SrGa2Ge2O8 (P21/c): calculated and measured properties

Volume. Calculations give 14.76 Å³/atom with r2SCAN, 14.53 Å³/atom with r2SCAN+rVV10 and 14.92 Å³/atom with HSE06. In the lab it is 14.68 Å³/atom (diffraction) and 14.67 Å³/atom (diffraction).